Computed values

GaInS2Se3 (P1) by r2SCAN+rVV10 -> heat of formation -0.48 eV/atom
Au2Sn (P-3m1) by r2SCAN+rVV10 -> heat of formation -0.04 eV/atom
Sr2MnTiO6 (Fm-3m) by r2SCAN+U -> heat of formation -3.01 eV/atom
CIn2S2Ta2 (R-3m) by vdW-DF3-opt2 -> heat of formation -0.73 eV/atom
CdTe (Pm-3n) by r2SCAN+rVV10 -> heat of formation -0.36 eV/atom; vs expt.: CdTe (F-43m): formation enthalpy = -93 kJ/mol (298 K, thermochemical tables)
O5Se2 (P2_1/c) by r2SCAN+D4 -> heat of formation -0.57 eV/atom; vs expt.: formation enthalpy = -414.6 kJ/mol (298.15 K, solution calorimetry)
GaLiPt (P-3m1) by GGA-PBEsol -> heat of formation -0.71 eV/atom
As2Er4HfSSe2 (Immm) by r2SCAN+rVV10 -> heat of formation -1.85 eV/atom
Al2B2O7Sr (R-3c) by r²SCAN -> heat of formation -3.06 eV/atom
AgAs2NaSe4 (Pc) by r²SCAN -> heat of formation -0.38 eV/atom
NiAlO2 (P21/m) by r2SCAN+U -> heat of formation -2.21 eV/atom
Mo6O20Zr (P-1) by rev-vdW-DF2 -> heat of formation -2.20 eV/atom
K4MgP14 (C2/c) by r²SCAN -> heat of formation -0.43 eV/atom
MoN2Ti (P6_3/mmc) by r²SCAN -> heat of formation -1.04 eV/atom
KBaPbTaO6 (F-43m) by HSE -> heat of formation -2.22 eV/atom
HfTiO4 (Pnc2) by r²SCAN -> heat of formation -3.54 eV/atom; vs expt.: HfTiO4 (orthorhombic alpha-PbO2 type, disordered, Pbcn): formation enthalpy = -2034 kJ/mol, or -3.513 eV/atom (powder, 298 K, oxide-melt solution calorimetry with tabulated oxide enthalpies)